r²SCAN gives Al1 Cu1 Hf1 Ir1 (F4̄3m, no. 216) a cell length a of 6.252 angstrom, a theoretical density of 12.53 g/cm³, a mean NN distance of 2.707 angstrom and a shortest interatomic distance of 2.707 angstrom. r2SCAN+D3(BJ) predicts that C1 F3 Sc3 (R3̄, no. 148) has a cell length a of 5.698 angstrom, a lattice parameter c of 19.55 angstrom, a theoretical density of 3.695 g/cm³, a mean NN distance of 2.179 angstrom and an average layer spacing d_avg of 6.519 angstrom. r²SCAN predicts that Pb5 S2 Se2 Te1 (Cm, no. 8) has a cell length a of 7.553 angstrom, a cell length b of 4.359 angstrom and a lattice parameter c of 17.97 angstrom. r²SCAN predicts that the Cl(O) defect (5-fold site) in orthorhombic CaVO₃ (doped with 4.17% chlorine) has a cell length a of 5.491 angstrom, a cell length b of 7.506 angstrom, a lattice parameter c of 5.385 angstrom, a ⟨d⟩ from the doped site to its 2 NNs of 2.292 angstrom and a per-atom volume change ΔV/V_0 of 4.947 %. r2SCAN+rVV10 gives Si substituting for Sn in 1T-SnSe2 (P-3m1) (1 in 9) a cell length a of 3.794 angstrom, a lattice parameter c of 6.240 angstrom, a ⟨d⟩ from the doped site to its 6 NNs of 2.519 angstrom and a per-atom volume change ΔV/V_0 of -1.769 %. r²SCAN gives Zn substituting for In in TlSe-type InGaTe2 (I4/mcm) (12.5% Zn) (remark: doubtful: the cell's symmetry or starting geometry may have kept it from a lower structure) a cell length a of 8.440 angstrom, a lattice parameter c of 6.802 angstrom, a ⟨d⟩ from the doped site to its 10 NNs of 3.447 angstrom and a per-atom volume change ΔV/V_0 of -2.086 %. r²SCAN gives GeSi5 (C2) a cell length a of 12.25 angstrom, a cell length b of 5.477 angstrom and a lattice parameter c of 7.744 angstrom. r2SCAN+D3(BJ) predicts that ordered ZrI₂.₅Cl₀.₅ (Amm2, no. 38) has a cell length a of 6.547 angstrom, a cell length b of 12.75 angstrom and a lattice parameter c of 7.218 angstrom. r²SCAN gives As1 Ga4 P2 Sb1 (Pm, no. 6) a cell length a of 6.953 angstrom, a cell length b of 4.016 angstrom and a lattice parameter c of 6.963 angstrom. r²SCAN predicts that Nb2WCN2 (P-6m2) has a cell length a of 2.944 angstrom, a lattice parameter c of 8.654 angstrom, a theoretical density of 10.47 g/cm³, a mean NN distance of 2.187 angstrom and a shortest interatomic distance of 2.154 angstrom. r²SCAN gives Bi substituting for As (4-fold site) in La2Pd4As3Te (P-4m2) (8.33% Bi) a cell length a of 4.515 angstrom, a lattice parameter c of 10.34 angstrom, a ⟨d⟩ from the doped site to its 4 NNs of 2.838 angstrom and a per-atom volume change ΔV/V_0 of 1.551 %. r²SCAN predicts that the Pb(Si) defect (site 1 of 2) in C4 Mo1 Si1 Ti2 (P3m1, no. 156) (substituted fraction x = 1/6) has a cell length a of 3.281 angstrom, a lattice parameter c of 21.64 angstrom, a ⟨d⟩ from the doped site to its 4 NNs of 2.444 angstrom and a per-atom volume change ΔV/V_0 of 2.387 %. r²SCAN gives the Cd(Mg) defect (site 1 of 3) in Ga2 Mg6 Sr1 (P4/mmm, no. 123) (substituted fraction x = 1/24) a cell length a of 4.544 angstrom, a lattice parameter c of 10.17 angstrom, a ⟨d⟩ from the doped site to its 12 NNs of 3.160 angstrom and a per-atom volume change ΔV/V_0 of -0.602 %. HSE gives the Pb(Ge) defect in rutile germanium dioxide (doped with 25% lead) a cell length a of 4.563 angstrom, a lattice parameter c of 2.992 angstrom, a ⟨d⟩ from the doped site to its 6 NNs of 2.090 angstrom and a per-atom volume change ΔV/V_0 of 11.97 %. r²SCAN predicts that Cu2 Mo1 Nb3 Ni2 (P4mm, no. 99) has a cell length a of 4.525 angstrom, a lattice parameter c of 5.635 angstrom, a theoretical density of 8.912 g/cm³, a mean NN distance of 2.578 angstrom and a mean bond length at the Ni site for 14-fold coordination of 2.804 angstrom. r²SCAN predicts that C2 Nb4 P1 Si1 (P6̄m2, no. 187) has a cell length a of 3.280 angstrom and a lattice parameter c of 11.83 angstrom. GGA-PBEsol predicts that the Cd(Gd) defect in M'-gadolinium tantalate (substituted fraction x = 1/4) has a cell length a of 5.129 angstrom, a cell length b of 5.546 angstrom, a lattice parameter c of 5.301 angstrom, a ⟨d⟩ from the doped site to its 8 NNs of 2.439 angstrom and a per-atom volume change ΔV/V_0 of 0.503 %. r²SCAN gives the Y(In) defect in TiAl3-type Pd₃In (I4/mmm, no. 139) (doped with 12.5% yttrium) a cell length a of 4.122 angstrom, a lattice parameter c of 7.604 angstrom, a ⟨d⟩ from the doped site to its 12 NNs of 2.867 angstrom and a per-atom volume change ΔV/V_0 of 1.050 %. r²SCAN gives Mg substituting for Bi (site 1 of 2) in rhombohedral BaBiO3 (R-3) (25% Mg) a cell length a of 5.989 angstrom, a lattice parameter c of 14.70 angstrom, a ⟨d⟩ from the doped site to its 6 NNs of 2.118 angstrom and a per-atom volume change ΔV/V_0 of -8.150 %. r²SCAN gives CaNi5Al7 (Imm2) a cell length a of 4.966 angstrom, a cell length b of 8.592 angstrom and a lattice parameter c of 8.430 angstrom. r²SCAN gives Al2 Co1 Ir2 Mn1 Ti2 (P4̄m2, no. 115) (remark: doubtful) a cell length a of 4.241 angstrom and a lattice parameter c of 5.977 angstrom. r²SCAN predicts that the Mo(W) defect (5-fold site) in silver ditungstate (Ag₂W₂O₇) (P1̄, no. 2) (substituted fraction x = 1/8) has a cell length a of 6.008 angstrom, a cell length b of 7.081 angstrom, a lattice parameter c of 7.600 angstrom, a ⟨d⟩ from the doped site to its 5 NNs of 1.882 angstrom and a per-atom volume change ΔV/V_0 of -0.139 %. r²SCAN predicts that the I(Se) defect in pyrite-type MgSe₂ (Pa3̄, no. 205) (substituted fraction x = 1/16) has a cell length a of 6.523 angstrom, a ⟨d⟩ from the doped site to its 4 NNs of 2.865 angstrom and a per-atom volume change ΔV/V_0 of 2.763 %. GGA-PBEsol gives brannerite UTi₂O₆ a cell length a of 9.901 angstrom, a cell length b of 3.728 angstrom, a lattice parameter c of 6.826 angstrom, a theoretical density of 6.543 g/cm³, a mean NN distance of 1.931 angstrom and a cell angle beta (conventional cell) of 120.0 deg. As measured, UTi2O6 (C2/m) has a = 9.812, b = 3.77, c = 6.925 Å (brannerite (monoclinic), powder, diffraction, on the paper's own axes) and a density of 6.36 g/cm³ (brannerite, single crystal, X-ray density).